Simulation summary

crystal; space group; case; theory; remark; result; experiment
sodium lutetium oxide (NaLuO₂); R3̄m, No. 166; (101̄0)-oriented surface, t_film = 9.5 Å; r²SCAN; -; CBM depth below vacuum 2.26 eV; -
BrINbSe₂; P1̄, No. 2; two-dimensional (2D) nanosheet, 2 layers thick; r2SCAN+rVV10; doubtful; orientationally averaged effective hole mass (harmonic average) 1.756 m_0; -
weberite F₇FeNa₂Ni; -; neutral interstitial Kr, cell size N_atoms = 44; HSE06; not the ground state; "calculated widest DOS gap near the Fermi level EF 3.218 eV; calculated gap between the highest occupied and lowest unoccupied levels 3.218 eV; net spin magnetization integrated over the cell 28 μB; highest spin moment of any atom 4.243 μB"; -
rubidium sodium selenide (RbNaSe); P4/nmm, No. 129; (100)-oriented surface, t_film = 9.6 Å; HSEsol; doubtful: it includes the strain energy of another functional's geometry; E_surf 0.34 J m-2; -
TiCuAl₆ intermetallic; P4/mmm, No. 123; substitutional Mg impurity at the Ti site, 1 out of 4; SG4; -; substitutional energy 1.39 eV; -
chalcopyrite-type zinc germanium phosphide; -; substitutional Sn impurity at the Ge site, 1 out of 16; r²SCAN; -; substitutional energy 0.21 eV; -
TiTaCu intermetallic; P4/nmm, No. 129; (100)-oriented surface, t_film = 9.5 Å; HSEsol; -; vacuum work function 3.57 eV; -
Co₂Pd₂Ni intermetallic; I4mm, No. 107; (110)-oriented surface, t_film = 3.7 Å; HSE06; doubtful: it includes the strain energy of another functional's geometry; E_surf 1.41 J m-2; -
MnIr₃ intermetallic; I4/mmm, No. 139; neutral Mn vacancy, Mn-rich limit, 32-atom supercell; PBEsol; -; ΔEf 2.49 eV; -
SrPdSb; P63/mmc; neutral B interstitial, 24-atom cell; AM05; doubtful; density of electronic states g(E) within roughly 0.4 eV on either side of the Fermi level 0.350 states/eV per atom; -
TiV₅W₆ intermetallic; Immm, No. 71; -; PET-OMAD-S (machine-learned potential); -; K0 226 GPa; -
AsIn₅P₂Sb₂; I4̄m2, No. 119; substitutional Sn impurity at the In site (next to 2 P and 2 Sb), 1 out of 25; r²SCAN; doubtful: the k-mesh, or the interpolation on it, may be too coarse; mean dopant-site bond length (CN = 4) 2.719 Å; -
ordered Mg₀.₅Cd₀.₅Se; Pmc2₁, No. 26; neutral Se vacancy (site 1 of 2), 32-atom supercell, referenced to the pure elements; BLYP+D3; doubtful: it includes the strain energy of another functional's geometry; ΔEf 3.15 eV; -
gallium selenide; C2/m, No. 12; -; rev-vdW-DF2; -; volume 24.9 A^3/atom; GaSe (P63/mmc): volume = 24.24 Å³/atom (diffraction)
yttrium nitride (Y₂N); R3̄m, No. 166; -; r²SCAN; -; volume 21.0 A^3/atom; -
Ba2Mg2ScBi4; C2/m; (001) surface, 14.4 Å film; PBEsol; -; E_surf 0.43 J m-2; -
Co₂GeSiV; Cmcm, No. 63; -; PBEsol; -; volume 12.6 A^3/atom; -
tin manganese telluride (Sn₂MnTe₄); C2/m, No. 12; (110)-oriented surface, t_film = 11.7 Å; r²SCAN; -; vacuum work function 4.81 eV; -
AsBaO₅Sc; C2/c, No. 15; neutral Ba vacancy, cell size N_atoms = 32; HSE06; -; "calculated widest DOS gap near the Fermi level EF 3.038 eV; calculated gap between the highest occupied and lowest unoccupied levels 2.427 eV; net spin magnetization integrated over the cell 2 μB; highest spin moment of any atom 0.817 μB"; -
zirconium oxide (Zr₂O); P4₂/mnm, No. 136; -; MS-B86bl; -; density of electronic states g(E) within roughly 0.4 eV on either side of the Fermi level 0.546 states/eV per atom; -
lanthanum palladium germanide (LaPdGe₂); Cmcm, No. 63; -; vdW-DF2; doubtful: it includes the strain energy of another functional's geometry; formation energy per atom -0.61 eV atom⁻¹; -
L21 Co₂MnSi; -; substitutional Ir impurity at the Mn site, 1 out of 8; PBEsol; -; "lattice parameter a 5.583 Å; mean dopant-site bond length (CN = 8) 2.463 Å; relative change in volume per atom 1.271 %"; -
Cr3Mn3O8; C2/m; neutral Mn vacancy (4-fold site), 28-atom cell; r²SCAN; not the ground state; "net spin magnetization integrated over the cell 39 μB; highest spin moment of any atom 4.171 μB"; -
niobium vanadium molybdenum silicide (NbV₂Mo₃Si₂); C2, No. 5; -; r²SCAN; -; volume 14.3 A^3/atom; -